1. alpha-zirconium (P6_3/mmc, #194): DFT-PBEsol (remark: without LO-TO splitting) maximum zone-center phonon frequency (no LO-TO splitting) 159 cm⁻¹
2. fluorite-type platinum dialuminide, pressurized to 4.5 GPa: DFT-PBEsol cell volume per atom 16.6 Å3/atom; vs expt.: PtAl2 (Fm-3m) at ambient pressure: volume 17.20 Å³/atom (diffraction)
3. rock salt hafnium mononitride (Fm-3m, #225), [001] axis strained uniaxially by +1%: DFT-r2SCAN lowest optical phonon frequency at Γ (imaginary shown as negative) 464.2 cm⁻¹
4. w-boron nitride, biaxial ε_∥ = +1.6%, (11-20) plane: DFT-PBEsol a-axis lattice constant 2.571 Å, lattice parameter c 4.273 Å, mass per unit volume 3.403 g/cc, nearest-neighbor distance averaged over all atoms 1.566 Å, min. B–1NN distance 1.566 Å, distance from B to its farthest first-shell neighbor 1.601 Å; vs expt.: unstrained BN (wurtzite, P63mc): a = 2.55 Å (300 K), density 3.49 g/cm³ (calculated from X-ray data)